m-hafnium oxide; vdW-DF-cx; volume per atom 11.4 Å^3/atom; vs experimental value: volume = 11.53 Å³/atom (diffraction)